Simulation summary

## ScSi (P4/mbm)
a learned potential, on a structure that the potential relaxed and DFT didn't results
volume of the MLFF-optimized structure without DFT optimization: 22.05 Å3/atom
MLIP formation energy (MLIP-relaxed structure, no DFT relaxation): -0.363 eV/atom
ΔE_MLIP vs. competing phases (MLIP-relaxed, not DFT-relaxed): 459 meV atom⁻¹

## MoSiC2 (P6_3mc)
a learned potential, on a structure that the potential relaxed and DFT didn't results
volume of the MLFF-optimized structure without DFT optimization: 10.24 Å3/atom
MLIP formation energy (MLIP-relaxed structure, no DFT relaxation): 0.136 eV/atom
ΔE_MLIP vs. competing phases (MLIP-relaxed, not DFT-relaxed): 401 meV atom⁻¹

## NaBaAlMoO6 (P4/nmm)
a learned potential, on a structure that the potential relaxed and DFT didn't results
volume of the MLFF-optimized structure without DFT optimization: 11.40 Å3/atom
MLIP formation energy (MLIP-relaxed structure, no DFT relaxation): -2.686 eV/atom
ΔE_MLIP vs. competing phases (MLIP-relaxed, not DFT-relaxed): 123 meV atom⁻¹

## SnS3 (Pnma)
a learned potential, on a structure that the potential relaxed and DFT didn't results
volume of the MLFF-optimized structure without DFT optimization: 23.59 Å3/atom
MLIP formation energy (MLIP-relaxed structure, no DFT relaxation): -0.310 eV/atom
ΔE_MLIP vs. competing phases (MLIP-relaxed, not DFT-relaxed): 80 meV atom⁻¹

## AuSbTe3 (C2/m)
a learned potential, on a structure that the potential relaxed and DFT didn't results
volume of the MLFF-optimized structure without DFT optimization: 30.50 Å3/atom
MLIP formation energy (MLIP-relaxed structure, no DFT relaxation): -0.033 eV/atom
ΔE_MLIP vs. competing phases (MLIP-relaxed, not DFT-relaxed): 47 meV atom⁻¹

## LiPtBi (P63/mmc)
a learned potential, on a structure that the potential relaxed and DFT didn't results
volume of the MLFF-optimized structure without DFT optimization: 18.81 Å3/atom
MLIP formation energy (MLIP-relaxed structure, no DFT relaxation): -0.367 eV/atom
ΔE_MLIP vs. competing phases (MLIP-relaxed, not DFT-relaxed): 59 meV atom⁻¹

## Lu2TeO6 (P212121)
a learned potential, on a structure that the potential relaxed and DFT didn't results
volume of the MLFF-optimized structure without DFT optimization: 12.96 Å3/atom
MLIP formation energy (MLIP-relaxed structure, no DFT relaxation): -2.865 eV/atom
ΔE_MLIP vs. competing phases (MLIP-relaxed, not DFT-relaxed): 12 meV atom⁻¹

## bismuth niobate (BiNbO4) (C222_1)
a learned potential, on a structure that the potential relaxed and DFT didn't results
volume of the MLFF-optimized structure without DFT optimization: 17.58 Å3/atom
MLIP formation energy (MLIP-relaxed structure, no DFT relaxation): -2.057 eV/atom
ΔE_MLIP vs. competing phases (MLIP-relaxed, not DFT-relaxed): 183 meV atom⁻¹
expt.: BiNbO4 (P-1): volume 13.55 Å³/atom (diffraction)

## TiCoNi2Sb4 (P1)
a learned potential, on a structure that the potential relaxed and DFT didn't results
volume of the MLFF-optimized structure without DFT optimization: 18.58 Å3/atom
MLIP formation energy (MLIP-relaxed structure, no DFT relaxation): -0.125 eV/atom
ΔE_MLIP vs. competing phases (MLIP-relaxed, not DFT-relaxed): 312 meV atom⁻¹

## TiMoO4F2 (Pm)
a learned potential, on a structure that the potential relaxed and DFT didn't results
volume of the MLFF-optimized structure without DFT optimization: 12.10 Å3/atom
MLIP formation energy (MLIP-relaxed structure, no DFT relaxation): -2.658 eV/atom
ΔE_MLIP vs. competing phases (MLIP-relaxed, not DFT-relaxed): 38 meV atom⁻¹

## LiFe2NbO6 (Pbcn)
a learned potential, on a structure that the potential relaxed and DFT didn't results
volume of the MLFF-optimized structure without DFT optimization: 11.07 Å3/atom
MLIP formation energy (MLIP-relaxed structure, no DFT relaxation): -2.201 eV/atom
ΔE_MLIP vs. competing phases (MLIP-relaxed, not DFT-relaxed): 75 meV atom⁻¹

## magnesium phosphide (Mg3P2) (R-3c)
a learned potential, on a structure that the potential relaxed and DFT didn't results
volume of the MLFF-optimized structure without DFT optimization: 20.49 Å3/atom
MLIP formation energy (MLIP-relaxed structure, no DFT relaxation): -0.749 eV/atom
ΔE_MLIP vs. competing phases (MLIP-relaxed, not DFT-relaxed): 67 meV atom⁻¹
expt.: Mg3P2 (Ia-3): formation enthalpy -464 kJ/mol (298 K); Mg3P2 (Pn-3m): volume 20.75 Å³/atom (diffraction)

## Zr3TaTc4C4 (Pma2)
a learned potential, on a structure that the potential relaxed and DFT didn't results
volume of the MLFF-optimized structure without DFT optimization: 13.07 Å3/atom
MLIP formation energy (MLIP-relaxed structure, no DFT relaxation): -0.577 eV/atom
ΔE_MLIP vs. competing phases (MLIP-relaxed, not DFT-relaxed): 88 meV atom⁻¹

## Ag2VO4 (Fd-3m)
a learned potential, on a structure that the potential relaxed and DFT didn't results
volume of the MLFF-optimized structure without DFT optimization: 12.59 Å3/atom
MLIP formation energy (MLIP-relaxed structure, no DFT relaxation): -1.153 eV/atom
ΔE_MLIP vs. competing phases (MLIP-relaxed, not DFT-relaxed): 126 meV atom⁻¹

## B6Se (R-3m)
a learned potential, on a structure that the potential relaxed and DFT didn't results
volume of the MLFF-optimized structure without DFT optimization: 9.40 Å3/atom
MLIP formation energy (MLIP-relaxed structure, no DFT relaxation): -0.117 eV/atom
ΔE_MLIP vs. competing phases (MLIP-relaxed, not DFT-relaxed): -8 meV atom⁻¹

## HgCd3Si4Sb8 (P-4)
a learned potential, on a structure that the potential relaxed and DFT didn't results
volume of the MLFF-optimized structure without DFT optimization: 29.29 Å3/atom
MLIP formation energy (MLIP-relaxed structure, no DFT relaxation): 0.061 eV/atom
ΔE_MLIP vs. competing phases (MLIP-relaxed, not DFT-relaxed): 89 meV atom⁻¹

## CaPt2Ga (Cmcm)
a learned potential, on a structure that the potential relaxed and DFT didn't results
volume of the MLFF-optimized structure without DFT optimization: 17.93 Å3/atom
MLIP formation energy (MLIP-relaxed structure, no DFT relaxation): -0.752 eV/atom
ΔE_MLIP vs. competing phases (MLIP-relaxed, not DFT-relaxed): 163 meV atom⁻¹

## Zr5Os3C (P4/mmm)
a learned potential, on a structure that the potential relaxed and DFT didn't results
volume of the MLFF-optimized structure without DFT optimization: 17.02 Å3/atom
MLIP formation energy (MLIP-relaxed structure, no DFT relaxation): -0.604 eV/atom
ΔE_MLIP vs. competing phases (MLIP-relaxed, not DFT-relaxed): 43 meV atom⁻¹

## ZrB3 (C2/m)
a learned potential, on a structure that the potential relaxed and DFT didn't results
volume of the MLFF-optimized structure without DFT optimization: 9.33 Å3/atom
MLIP formation energy (MLIP-relaxed structure, no DFT relaxation): -0.693 eV/atom
ΔE_MLIP vs. competing phases (MLIP-relaxed, not DFT-relaxed): 116 meV atom⁻¹

## Ti5FeSi2B2 (P4/mbm)
a learned potential, on a structure that the potential relaxed and DFT didn't results
volume of the MLFF-optimized structure without DFT optimization: 13.31 Å3/atom
MLIP formation energy (MLIP-relaxed structure, no DFT relaxation): -0.166 eV/atom
ΔE_MLIP vs. competing phases (MLIP-relaxed, not DFT-relaxed): 586 meV atom⁻¹

## YBeH2BO5 (Pc)
a learned potential, on a structure that the potential relaxed and DFT didn't results
volume of the MLFF-optimized structure without DFT optimization: 8.20 Å3/atom
MLIP formation energy (MLIP-relaxed structure, no DFT relaxation): -2.685 eV/atom
ΔE_MLIP vs. competing phases (MLIP-relaxed, not DFT-relaxed): 41 meV atom⁻¹

## GaV3Mo16S32 (P-43m)
a learned potential, on a structure that the potential relaxed and DFT didn't results
volume of the MLFF-optimized structure without DFT optimization: 17.63 Å3/atom
MLIP formation energy (MLIP-relaxed structure, no DFT relaxation): -0.862 eV/atom
ΔE_MLIP vs. competing phases (MLIP-relaxed, not DFT-relaxed): 71 meV atom⁻¹

## Li3In3Sb4 (P-43m)
a learned potential, on a structure that the potential relaxed and DFT didn't results
volume of the MLFF-optimized structure without DFT optimization: 27.19 Å3/atom
MLIP formation energy (MLIP-relaxed structure, no DFT relaxation): -0.250 eV/atom
ΔE_MLIP vs. competing phases (MLIP-relaxed, not DFT-relaxed): 161 meV atom⁻¹

## CoHf2Se6 (Pmm2)
a learned potential, on a structure that the potential relaxed and DFT didn't results
volume of the MLFF-optimized structure without DFT optimization: 20.60 Å3/atom
MLIP formation energy (MLIP-relaxed structure, no DFT relaxation): -1.011 eV/atom
ΔE_MLIP vs. competing phases (MLIP-relaxed, not DFT-relaxed): 161 meV atom⁻¹

## Ga4Al2Te7 (P31m)
a learned potential, on a structure that the potential relaxed and DFT didn't results
volume of the MLFF-optimized structure without DFT optimization: 29.69 Å3/atom
MLIP formation energy (MLIP-relaxed structure, no DFT relaxation): -0.380 eV/atom
ΔE_MLIP vs. competing phases (MLIP-relaxed, not DFT-relaxed): 110 meV atom⁻¹

## NaLi3CoFeS4 (P1)
a learned potential, on a structure that the potential relaxed and DFT didn't results
volume of the MLFF-optimized structure without DFT optimization: 17.58 Å3/atom
MLIP formation energy (MLIP-relaxed structure, no DFT relaxation): -1.030 eV/atom
ΔE_MLIP vs. competing phases (MLIP-relaxed, not DFT-relaxed): 93 meV atom⁻¹

## Hf2Nb2TeS (P4mm)
a learned potential, on a structure that the potential relaxed and DFT didn't results
volume of the MLFF-optimized structure without DFT optimization: 20.02 Å3/atom
MLIP formation energy (MLIP-relaxed structure, no DFT relaxation): -0.814 eV/atom
ΔE_MLIP vs. competing phases (MLIP-relaxed, not DFT-relaxed): 64 meV atom⁻¹

## Pt2VGa (P6_3/mmc)
a learned potential, on a structure that the potential relaxed and DFT didn't results
volume of the MLFF-optimized structure without DFT optimization: 15.45 Å3/atom
MLIP formation energy (MLIP-relaxed structure, no DFT relaxation): -0.489 eV/atom
ΔE_MLIP vs. competing phases (MLIP-relaxed, not DFT-relaxed): 183 meV atom⁻¹

## Sc2SnSe5 (Pbam)
a learned potential, on a structure that the potential relaxed and DFT didn't results
volume of the MLFF-optimized structure without DFT optimization: 21.41 Å3/atom
MLIP formation energy (MLIP-relaxed structure, no DFT relaxation): -1.240 eV/atom
ΔE_MLIP vs. competing phases (MLIP-relaxed, not DFT-relaxed): 147 meV atom⁻¹

## NaLi3Hg2O4 (Pm)
a learned potential, on a structure that the potential relaxed and DFT didn't results
volume of the MLFF-optimized structure without DFT optimization: 14.11 Å3/atom
MLIP formation energy (MLIP-relaxed structure, no DFT relaxation): -1.429 eV/atom
ΔE_MLIP vs. competing phases (MLIP-relaxed, not DFT-relaxed): 39 meV atom⁻¹

## Zr2FeAl (Cmcm)
a learned potential, on a structure that the potential relaxed and DFT didn't results
volume of the MLFF-optimized structure without DFT optimization: 17.87 Å3/atom
MLIP formation energy (MLIP-relaxed structure, no DFT relaxation): -0.132 eV/atom
ΔE_MLIP vs. competing phases (MLIP-relaxed, not DFT-relaxed): 235 meV atom⁻¹

## La2Cu3O6 (C2/m)
a learned potential, on a structure that the potential relaxed and DFT didn't results
volume of the MLFF-optimized structure without DFT optimization: 12.74 Å3/atom
MLIP formation energy (MLIP-relaxed structure, no DFT relaxation): -2.086 eV/atom
ΔE_MLIP vs. competing phases (MLIP-relaxed, not DFT-relaxed): 54 meV atom⁻¹